## P₂NHBr₆ [P1, triclinic]
r²SCAN+D3 results
mean atomic volume: 28 Å³ per atom

## Na₂ThTeO₆ [P2₁, monoclinic]
HSE06 results
calculated band gap E_g: 4.9 eV

## CaY₂Se₄ [Fd-3m, cubic]
PBE results
ΔH_f: -1.9 eV per atom

## NaSi₂As₂ [C2/m, monoclinic]
r2SCAN results
shear modulus: 13 GPa
modulus of elasticity in tension: 37 GPa

## Cs₂KOF [P-1, triclinic]
HSE06 results
calculated min. direct gap: 2.61 eV

## Cs₂ThSe₃ [C2/m, monoclinic]
r²SCAN+rVV10 results
ΔH_f: -1.8 eV per atom

## NaAgHgO₂ [Cc, monoclinic]
HSE06 results
calculated min. direct gap: 1.85 eV

## Sr₂Bi₂Sn₃I₁₀ [R3m, rhombohedral]
r²SCAN+rVV10 results
total magnetic moment per atom: 0.0 μB/atom

## Mn₃Pd₂Pt [P4/mmm, tetragonal]
PBE results
mean atomic volume: 15 Å³ per atom

## LiAuB2S5 [C2221]
r2SCAN results
ΔH_f: -0.6 eV per atom

## Y4MnFe3O12 [P21/c]
r2SCAN results
density: 5.71 g/cc
energy above the convex hull of competing phases: 8 meV atom⁻¹
cohesion energy: 6.25 eV per atom

## Mn(NH₃)S [P2₁/m, monoclinic]
r²SCAN+rVV10 results
density: 2.18 g/cc
energy above the convex hull of competing phases: 2 meV atom⁻¹
cohesion energy: 3.67 eV per atom

## FeCo₃PtAl₃ [R-3m, rhombohedral]
r2SCAN results
mean atomic volume: 12 Å³ per atom

## CsSr₂Br₄Cl [I4/mcm, tetragonal]
HSE06 results
calculated band gap E_g: 6.0 eV

## BiCrO₃ [R3c, rhombohedral]
r2SCAN results
total magnetic moment per atom: 0.0 μB/atom
experiment: BiCrO3 (C2/c): saturation moment per atom 0.01 μB (in a saturating field, approximate weak net moment of antiferromagnet, below 120 K)

## zinc-blende ZnSe [F-43m]
r2SCAN results
shear modulus: 30 GPa
modulus of elasticity in tension: 78 GPa
experiment: shear modulus 29.1 GPa, Young's modulus 70 GPa (polycrystal, CVD)

## Sr₄OCl₆ [P6₃mc, hexagonal]
r²SCAN+rVV10 results
total magnetic moment per atom: 0.0 μB/atom

## Ni4Nb2O9 [Pbcn]
derived from a Pourbaix diagram (r²SCAN+U, with tabulated energies of ions and oxides) results
maximum Pourbaix decomposition energy per Ni atom at pH 14 from 0.6 to 1.5 V: 0.50 eV

## Li₂PtIn [F-43m, cubic]
r2SCAN results
ΔH_f: -0.6 eV per atom

## Th₃PaO₈ [P4/mmm, tetragonal]
r2SCAN results
mean atomic volume: 14 Å³ per atom

## ZrZn [R-3m, rhombohedral]
r²SCAN+rVV10 results
mean atomic volume: 18 Å³ per atom
experiment: ZrZn (Pm-3m): volume 18.56 Å³/atom (diffraction)

## MgSe [P6₃/mmc, hexagonal]
r²SCAN+rVV10 results
density: 3.52 g/cc
energy above the convex hull of competing phases: 59 meV atom⁻¹
cohesion energy: 3.67 eV per atom
experiment: MgSe (phase not stated): cohesive energy 662 kJ/mol (heats of formation); MgSe (rock salt, Fm-3m): density 4.21 g/cm³

## ReMnSi [Pnma, orthorhombic]
r2SCAN results
density: 10.79 g/cc
cohesion energy: 5.41 eV per atom
D(E_F): 0.127 per eV per atom

## LaFe₂Si₂O₈ [P1, triclinic]
r²SCAN+U results
site magnetic moment (max.): 3.88 μ_B
volume magnetization μ_0M: 0.00 T
magnetic energy difference ΔE = E_other − E_FM (lowest-energy other order): -28 meV per magnetic atom

## YNi₂ZnAl₆ [P6/mmm, hexagonal]
r2SCAN results
density: 4.49 g/cc
energy above the convex hull of competing phases: 196 meV atom⁻¹
cohesion energy: 4.00 eV per atom
D(E_F): 0.46 per eV per atom

## Ho3Mg3PdIn2H3 [P-62m]
r2SCAN results
density: 7.01 g/cc
D(E_F): 0.186 per eV per atom

## W2FeB2 [P4/mbm]
PBEsol results
density: 14.39 g/cc
D(E_F): 0.48 per eV per atom

## α-TeO₂
r²SCAN+U results
density: 5.86 g/cc
experiment: density 5.75 g/cm³

## Be₂(BH₄)F₃ [P-1, triclinic]
r²SCAN+rVV10 results
calculated band gap E_g: 7.8 eV

## KAg₂F₆ [Aea2, orthorhombic]
r2SCAN results
ΔH_f: -1.7 eV per atom

## HgAu2Se2 [C2/m]
r²SCAN+rVV10 results
ΔH_f: -0.1 eV per atom

## FeThI4Cl2 [C2/c]
r²SCAN+U results
remark: the magnetic order is undecided
total magnetic moment per atom: 0.0 μB/atom